Calculated properties

TaTe<sub>4</sub> (space group #124), (110)-oriented surface, slab thickness = 9.4 Å by DFT (PBEsol) (remark: doubtful: it includes the strain energy of another functional's geometry) → surface energy γ 0.21 J/m2
GeO<sub>8</sub>Si<sub>3</sub> (space group #12), neutral Si vacancy (site 1 of 2), supercell of 36 atoms by DFT (PBEsol) (remark: doubtful: the moment doesn't fit the electron count, so bands are partly filled on this k-mesh) → net spin magnetic moment per cell 3.241 Bohr magnetons, largest local magnetic moment (spin contribution) 0.374 Bohr magnetons
MoTe<sub>4</sub>W (space group #12) by rev-vdW-DF2 (remark: doubtful) → hole conductivity effective mass (directional harmonic mean) 1.503 mₑ
AgInBr4 (space group P21/c) by DFT (PBEsol) → E<sub>form</sub> -0.76 eV atom⁻¹
ZrN (space group P63/mmc), (10-10) surface, 11.0 Å film by DFT (PBEsol) → surface energy γ 1.78 J/m2
InN<sub>4</sub>Sc<sub>3</sub> (space group #139), (100)-oriented surface, slab thickness = 9.0 Å by DFT (PBEsol) → surface energy γ 1.16 J/m2
wurtzite AsGa, (10-10)-oriented surface, slab thickness = 10.4 Å by rSCAN → electron affinity (EA) 3.91 eV [lab value: AsGa (F-43m): electron affinity = 4.05 eV]
C14 Be<sub>2</sub>Fe by PET-OMat-S (machine-learned potential) → cell volume per atom 8.5 A^3/atom [lab value: volume = 8.84 Å³/atom (diffraction)]